Within PET-OMAD-S (machine-learned potential), rhombohedral ordered In₀.₂Al₀.₈P₀.₄As₀.₆ [R3m] ([0001] axis strained uniaxially by +2%) is found to have a volume per atom of 23.1 Å³/atom.

cubic Ag₃Pt [Pm-3m] ((001) plane strained biaxially by +2.25%) was studied in GGA-PBEsol, where its volume per atom equals 16.3 Å³/atom.

In the lab, MnO2 (P42/mnm) shows a volume of 9.25 Å³/atom (diffraction). beta-MnO₂ [P4₂/mnm] was studied in GGA-PBEsol (remark: not the ground state), where its volume per atom equals 9.2 Å³/atom.

monoclinic ordered ZnZr₀.₅Ti₀.₅O₃ [C2/m] ((001) plane strained biaxially by +1%) was studied in PET-OMat-S (machine-learned potential), where its volume per atom equals 13.0 Å³/atom.

Within GGA-PBE, PbSi2N4 [Cc] is found to have a volume per atom of 12.1 Å³/atom.

As measured, Li2ZrF6 (P-31m) has a volume of 11.12 Å³/atom (diffraction). Within SCAN, trigonal Li₂ZrF₆ is found to have a volume per atom of 10.9 Å³/atom.

Measurements on unstrained SiC (24-layer polytype, R3m) find a volume of 10.37 Å³/atom (diffraction). Within GGA-PBEsol, orthorhombic SiC [Amm2] ((001) plane strained biaxially by +2%) is found to have a volume per atom of 11.2 Å³/atom.

Ag2NiSn [F-43m] was studied in WC, where its volume per atom equals 16.5 Å³/atom.

Within PET-MAD-S 1.6 (machine-learned potential), Ga2NSb [P3m1] is found to have a volume per atom of 18.4 Å³/atom.

Experimentally, Ag (Fm-3m) at ambient pressure has a volume of 17.05 Å³/atom (293 K, diffraction). Within EAM (force field), Ag [Fm-3m] (at 12 GPa) is found to have a volume per atom of 15.6 Å³/atom.

Within GGA-PBE, ScCu2 [I4/mmm] (-0.8% biaxial strain in the (001) plane) is found to have a volume per atom of 15.2 Å³/atom.

rhombohedral ScBiFe₂O₆ [R3] was studied in PET-OMat-S (machine-learned potential), where its volume per atom equals 12.1 Å³/atom.

Within EAM (force field), hexagonal Mg₂PtPb [P6₃/mmc] (at a pressure of 2 GPa) is found to have a volume per atom of 22.3 Å³/atom.

tetragonal ScZrRu₃Ni₃ [P-4m2] (at a pressure of 5 GPa) was studied in LDA, where its volume per atom equals 13.0 Å³/atom.

Within SevenNet-l3i5+D3(BJ) (machine-learned potential), tetragonal Sr₃HfTiO₇ [I4mm] ((001) plane strained biaxially by +1.2%) is found to have a volume per atom of 14.1 Å³/atom.

When LuAuGe (P63mc) is measured, the volume is 19.68 Å³/atom (diffraction). hexagonal LuAuGe [P6₃mc] was studied in AM05, where its volume per atom equals 19.6 Å³/atom.